Calculations on PdNi (R-3m) with PBE yield a D_calc of 10.27 g cm⁻³, a nearest-neighbor distance averaged over all atoms of 2.628 angstrom, a lattice parameter a of 2.698 angstrom, a unit-cell edge length c of 12.70 angstrom and a shortest distance between palladium and a neighbouring atom of 2.628 angstrom.
With PBE, we obtain for ordered In1.5Al0.5O3 (R-3) (R3 order with 12% unlike pairs) a D_calc of 6.409 g cm⁻³, a nearest-neighbor distance averaged over all atoms of 2.054 angstrom, a lattice parameter a of 5.364 angstrom and a unit-cell edge length c of 29.16 angstrom.
Calculations on WZ GaAs with PBE yield a D_calc of 5.061 g cm⁻³, a nearest-neighbor distance averaged over all atoms of 2.486 angstrom, a lattice parameter a of 4.051 angstrom, a unit-cell edge length c of 6.677 angstrom and a shortest distance between gallium and a neighbouring atom of 2.486 angstrom. Experiment gives GaAs (P63mc) a = 3.989, c = 6.564 Å (powder). Experiment gives GaAs (zincblende, F-43m) a density of 5.32 g/cm³ (300 K).
With PBE, we obtain for HfSnO4 (Cmmm) a D_calc of 7.882 g cm⁻³, a nearest-neighbor distance averaged over all atoms of 2.093 angstrom, a lattice parameter a of 6.847 angstrom, a b of 6.897 angstrom, a unit-cell edge length c of 3.223 angstrom and a mean Sn-site bond distance (CN = 6) of 2.100 angstrom.
Calculations on NiSn (Pm-3m) with PBEsol yield a D_calc of 9.374 g cm⁻³, a nearest-neighbor distance averaged over all atoms of 2.733 angstrom, a lattice parameter a of 3.156 angstrom and a mean Sn-site bond distance (CN = 8) of 2.733 angstrom.
With PBEsol, we obtain for PdCuAuSn (Pmm2) a D_calc of 12.61 g cm⁻³, a nearest-neighbor distance averaged over all atoms of 2.743 angstrom, a lattice parameter a of 4.491 angstrom, a b of 5.927 angstrom, a unit-cell edge length c of 4.804 angstrom and a mean Au-site bond distance (CN = 12) of 2.842 angstrom.
With PBEsol, we obtain for ordered Sn0.5Ge0.5O2 (Cmmm) a D_calc of 6.546 g cm⁻³, a nearest-neighbor distance averaged over all atoms of 1.929 angstrom, a lattice parameter a of 6.451 angstrom, a b of 6.563 angstrom, a unit-cell edge length c of 3.060 angstrom and a mean Sn-site bond distance (CN = 6) of 2.050 angstrom.
Calculations on ordered Ba0.5Sr0.5TiO3 (Pmm2) with PBE yield a D_calc of 5.367 g cm⁻³, a nearest-neighbor distance averaged over all atoms of 2.079 angstrom, a lattice parameter a of 3.965 angstrom, a b of 7.927 angstrom and a mean Sr-site bond distance (CN = 4) of 2.695 angstrom.
Calculations on MgCuO2 (P4mm) with rev-vdW-DF2 yield a D_calc of 3.732 g cm⁻³, a nearest-neighbor distance averaged over all atoms of 1.966 angstrom, a lattice parameter a of 3.905 angstrom, a unit-cell edge length c of 10.49 angstrom and a mean Cu-site bond distance (CN = 4) of 1.971 angstrom.
With r2SCAN, we obtain for MoAs2 (C2/m) a D_calc of 8.013 g cm⁻³, a nearest-neighbor distance averaged over all atoms of 2.545 angstrom, a lattice parameter a of 9.071 angstrom, a b of 3.328 angstrom, a unit-cell edge length c of 7.744 angstrom and an interaxial angle β in the conventional cell of 119.4 °. Measurements on it find a = 9.064, c = 7.718 Å (monoclinic, single crystal, X-ray diffraction, on the paper's own axes).
With PBEsol, we obtain for NaLiAl2Se4 (C2221) a D_calc of 3.300 g cm⁻³, a nearest-neighbor distance averaged over all atoms of 2.452 angstrom, a lattice parameter a of 9.136 angstrom, a b of 9.610 angstrom, a unit-cell edge length c of 9.164 angstrom and a mean Se-site bond distance (CN = 2) of 2.392 angstrom.
Calculations on TiNbCN (P-6m2) with PBEsol yield a D_calc of 5.777 g cm⁻³, a nearest-neighbor distance averaged over all atoms of 2.071 angstrom, a lattice parameter a of 3.588 angstrom, a unit-cell edge length c of 4.300 angstrom and a mean Ti-site bond distance (CN = 4) of 2.091 angstrom.